{"formula": "trigonal ordered Hg₀.₅Cd₀.₅Se", "sg": "P3₂21", "xc": "r2SCAN+rVV10", "V/N [Å3/atom]": 26}
{"formula": "LaAuSeS", "sg": "Pbcm", "xc": "DD-RSH-CAM with spin-orbit coupling", "computed difference between the lowest direct and fundamental band gaps (E_dir − E_g) in DD-RSH-CAM [eV]": 0.12}
{"formula": "CuMnSbSe4", "sg": "P222", "xc": "r2SCAN", "formation energy per atom [eV per atom]": -0.4}
{"formula": "tetragonal Rb₂OsO₅", "sg": "I4mm", "xc": "PBE", "formation energy per atom [eV per atom]": -1.4}
{"formula": "CsGeI3", "sg": "R3m", "xc": "a fit to the RPA's screening (on r2SCAN's bands)", "range-separation parameter [Å⁻¹]": 1.07}
{"formula": "trigonal Sr₃Co₃O₈", "sg": "P3̄", "xc": "r2SCAN+U", "density ρ [g/cm³]": 4.98}
{"formula": "Mn3GeC", "sg": "Pm-3m", "xc": "r2SCAN", "formation energy per atom [eV per atom]": -0.1}
{"formula": "tetragonal Ni₂CoSi", "sg": "I4/mmm", "xc": "r2SCAN", "density ρ [g/cm³]": 7.99, "E_compound − E_competing phases [meV atom⁻¹]": 96, "cohesive energy [eV per atom]": 4.98, "D(E_F) [per eV per atom]": 0.44}
{"formula": "ilmenite-type NaMnCl₃", "xc": "r2SCAN+U fit to orders", "spin-wave bandwidth from exchange constants fitted to magnetic orderings [meV]": 3, "Curie-Weiss temperature from energy mapping [K]": 14, "spin-wave velocity (total-energy mapping) [km s⁻¹]": 0.2, "T_N^MF (total-energy mapping) [K]": 16, "measured": "Curie-Weiss temperature 1 K (trigonal)"}
{"formula": "tetragonal SiAs₂", "sg": "P4̄2m", "xc": "r2SCAN", "formation energy per atom [eV per atom]": 0.0, "measured": "SiAs2 (Pbam): formation enthalpy -11.1 kJ/mol, or -0.03835 eV/atom (298 K, direct synthesis drop calorimetry)"}
{"formula": "monoclinic Na₂H₂F₃(HF₂)", "sg": "P2", "xc": "HSE06", "net magnetic moment μ [μB/atom]": 0.0}
{"formula": "triclinic SrYCoMnO₆", "sg": "P1̄", "xc": "r2SCAN+U", "net magnetic moment μ [μB/atom]": 0.7}
{"formula": "TlSe-type TlInSe₂", "xc": "r2SCAN with spin-orbit coupling", "r2SCAN spin splitting at the valence band maximum [meV]": 0.000, "Rashba spin-orbit coupling strength at the top of the valence band in r2SCAN [eV Å]": 0.00, "conduction-band-edge spin splitting calculated with r²SCAN [meV]": 0.000, "r2SCAN Rashba coefficient α_R at the CBM [eV Å]": 0.00, "valence-band-edge valley splitting calculated with r²SCAN [meV]": 0.000}
{"formula": "loellingite FeAs₂", "xc": "r2SCAN+rVV10", "shear modulus [GPa]": 130, "modulus of elasticity [GPa]": 305}
{"formula": "tetragonal BaGe₂", "sg": "P4₂/mmc", "xc": "r2SCAN", "computed band gap [eV]": 0.0, "measured": "BaGe2 (orthorhombic, Pnma): band gap 1.0 eV"}
{"formula": "tetragonal MnNi₂Be₂", "sg": "I4mm", "xc": "r2SCAN+rVV10", "maximum local moment m_max [μ_B]": 3.38, "volume magnetization μ_0M [T]": 0.00, "unsigned degree of spin polarisation at E_F [%]": 0.0, "energy gain of the FM state over the most stable alternative spin configuration [meV per magnetic atom]": -110}